In experiments on unstrained ZrO2 (monoclinic, P21/c), the smallest direct gap is 5.3 eV (electron energy loss spectroscopy). At the PBE0@PBE level, polar orthorhombic ZrO2 (-1.5% (001) biaxial strain) shows a theoretical smallest valence-to-conduction band gap at the same k-point of 6.684 eV.
According to LDA, Sn2GeSiO8 (space group P3, trigonal) has a theoretical smallest valence-to-conduction band gap at the same k-point of 2.736 eV.
According to PBE0, SrO2 (space group I4/mmm, tetragonal) has a theoretical smallest valence-to-conduction band gap at the same k-point of 5.449 eV.
According to HSE06@PBE, HfZrSn2Se8 (space group C2, monoclinic) (-3% (010) biaxial strain, out-of-plane dimension fixed) (remark: doubtful: the step to a band edge, which was taken from another method's bands, may not hold here) has a theoretical smallest valence-to-conduction band gap at the same k-point of 1.623 eV.
At the WC level, Cd2HgS2Se (space group P3m1, trigonal) (pressurized to 2 GPa) (remark: doubtful: the gap is so narrow that the bands may be crossed or inverted) shows a theoretical smallest valence-to-conduction band gap at the same k-point of 0.094 eV.
At the PBE0@PBE level, Ga3PAs2 (space group Cc, monoclinic) (+2.25% (010) biaxial strain, out-of-plane dimension fixed) shows a theoretical smallest valence-to-conduction band gap at the same k-point of 1.853 eV.
At the vdW-DF-C09 level, Sn3Ge3N8 (space group R3, rhombohedral) shows a theoretical smallest valence-to-conduction band gap at the same k-point of 0.824 eV.
At the LDA level, LaAsO4 (space group I41/amd, tetragonal) (pressurized to 12 GPa) shows a theoretical smallest valence-to-conduction band gap at the same k-point of 4.440 eV.
According to r²SCAN, In4Al2As5Sb (space group Cm) (+1% biaxial strain in the (100) plane) has a theoretical smallest valence-to-conduction band gap at the same k-point of 0.546 eV.
At the LDA level, AlTaO4 (space group P-4m2) (at 3 GPa) shows a theoretical smallest valence-to-conduction band gap at the same k-point of 2.991 eV.
According to LDA, MgSnO2 (space group P4mm) has a theoretical smallest valence-to-conduction band gap at the same k-point of 1.823 eV.
In the lab, unstrained C (diamond, Fd-3m) shows a smallest direct gap of 7.4 eV (298 K). At the GGA-PBE level, C (space group Fd-3m) (-1.5% biaxial strain in the (001) plane, other dimensions held) shows a theoretical smallest valence-to-conduction band gap at the same k-point of 5.518 eV.